Calculated properties

At the r2SCAN level, AlInO<sub>3</sub> in #194 shows a CBM effective mass of 0.29 m_e.
According to r2SCAN, PbSi<sub>3</sub>Ge<sub>4</sub> in #8 has an enthalpy of formation of 0.16 eV atom⁻¹.
At the revPBE level, CsCl-type AlNi shows a mean atomic volume of 12.3 Å³/atom. Experiment gives it a volume of 11.96 Å³/atom (diffraction).
At the PBE level, P<sub>2</sub>TaOsO<sub>8</sub> in #82 (remark: doubtful: the cell isn't fully relaxed) shows a density of states within about 0.4 eV of the Fermi energy of 0.829 states/eV per atom.
According to GFN1-xTB (tight binding), SnSi7 in P-43m (remark: without LO-TO splitting) has a top zone-centre optical mode of 443 cm-1.
At the r2SCAN level, InPd<sub>2</sub>Sr<sub>2</sub> in #15 ((100) in-plane biaxial strain of +4.5%) shows a density of states within about 0.2 eV of the Fermi energy of 0.430 states/eV per atom, a strain energy of 24.70 meV per atom and a mean biaxial stress (tension positive) of 3.278 GPa.
According to PBEsol, SiC in P3m1 has a theoretical energy gap of 0.52 eV. Experiment gives SiC (α (mainly 6H), P63mc) a band gap of 2.86 eV (298 K).
At the HSE06@PBE level, Sn<sub>2</sub>RbCsBr<sub>6</sub> in #123 shows a theoretical energy gap of 0.95 eV.
At the PET-OMat-S (machine-learned potential) level, InAlN2 in P3m1 (-1% biaxial strain in the (11-20) plane) shows a mean atomic volume of 13.1 Å³/atom.
At the PBEsol level, wurtzite MgTe ((0001) in-plane biaxial strain of -4.5%) shows a mean atomic volume of 31.7 Å³/atom. As measured, unstrained MgTe (P63mc) has a volume of 32.42 Å³/atom (diffraction).
According to PBEsol, ordered Sn<sub>0.25</sub>Ge<sub>0.75</sub> in #186 (ε<sub>biax</sub> = +1% in the (0001) plane, all other strains zero) has a mean NN distance of 2.532 Å, a shortest Sn nearest-neighbour distance of 2.610 Å and a maximum first-shell Sn–neighbour separation r<sub>max</sub> of 2.651 Å.
At the PBE level, CoFeF<sub>4</sub> in #65 shows a lowest zone-centre optic mode frequency (negative when imaginary) of 73.40 cm-1.
At the HSE06@PBE level, Ta<sub>2</sub>O<sub>5</sub> in #25 (+3% [010] uniaxial strain) shows a theoretical energy gap of 3.76 eV. In experiments on unstrained Ta2O5 (phase not stated), the band gap is 3.9 eV.
According to PBEsol, Ga<sub>4</sub>InBN<sub>6</sub> in #8 has a CBM effective mass of 0.19 m_e.
At the r2SCAN level, ordered Al<sub>0.5</sub>Ga<sub>0.5</sub>N in #123 shows an enthalpy of formation of -0.79 eV atom⁻¹.
According to PET-OMat-S (machine-learned potential), Al<sub>6</sub>NbHf in #12 (remark: without LO-TO splitting) has a top zone-centre optical mode of 341 cm-1.
At the LDA level, W<sub>4</sub>RbCsN<sub>12</sub> in #216 (cell parameters taken from CsRbW<sub>4</sub>O<sub>12</sub>) shows a theoretical energy gap of 0.00 eV.
According to LDA, FeSnSr<sub>2</sub>O<sub>6</sub> in #225 has a total magnetic moment per atom of 0.40 μ_B/atom.
At the PW91 level, Mg2SSe in Ima2 shows a mean atomic volume of 24.9 Å³/atom.
At the PBEsol level, Ti<sub>2</sub>Co<sub>3</sub>Si<sub>4</sub> in #164 shows a mean atomic volume of 13.6 Å³/atom.
According to MACE-MPA-0 (machine-learned potential), Ti<sub>2</sub>ZrNbO<sub>8</sub> in #119 (remark: without LO-TO splitting) has a top zone-centre optical mode of 875 cm-1.
At the LDA level, ordered Na<sub>0.75</sub>Li<sub>0.25</sub>S in #156 ((0001) in-plane biaxial strain of +1%) shows a theoretical minimum direct band gap of 1.173 eV.
According to PBEsol, SnZnO<sub>3</sub> in #12 (+2% strain along [010], no Poisson relaxation) has a CBM effective mass of 0.16 m_e.
According to PBE, rutile-type MnF<sub>2</sub> has a maximum local spin moment of 4.534 μB. Experiment gives it an ordered moment of 5 μB (rutile, for Mn).
At the PET-OMat-S (machine-learned potential) level, Ni<sub>9</sub>PdFeMn in #99 shows a mean atomic volume of 11.4 Å³/atom.
At the PBE level, a two-dimensional crystal of Sn<sub>4</sub>S<sub>2</sub>SeTe (remark: doubtful) shows an ionisation energy of 4.31 eV.
According to PBE+D3(BJ), BeHgZn2Te4 in C2, monoclinic (+2.4% biaxial strain in the (001) plane) has a theoretical energy gap of 0.80 eV.
According to rigid-ion Morse (force field), ordered Zr<sub>0.25</sub>Ti<sub>0.75</sub>O<sub>2</sub> in #3 (+1.6% [001] uniaxial strain) has a strain energy of 2.599 meV per atom and a uniaxial stress σ (positive in tension) of 4.757 GPa.
At the PBE level, CsCl-type RuSi in #221 (strained +2.4% in shear between [001] and [110]) shows a lowest zone-centre optic mode frequency (negative when imaginary) of 191.4 cm-1.
According to PBEsol, SnMg<sub>4</sub>GeSi<sub>2</sub>O<sub>12</sub> in #1 ((100) in-plane biaxial strain of +2%) has a lattice parameter a of 5.429 Å, a lattice parameter b of 6.993 Å, a lattice constant c of 7.090 Å, a ρ<sub>calc</sub> of 3.651 g/cm3, a mean NN distance of 1.781 Å and a shortest Si nearest-neighbour distance of 1.630 Å.
At the LDA level, Al<sub>5</sub>Sb<sub>4</sub>Bi in #160 shows a theoretical energy gap of 1.03 eV.
According to SevenNet-0 (machine-learned potential), ZnCdGeO<sub>4</sub> in #74 has a mean atomic volume of 12.2 Å³/atom.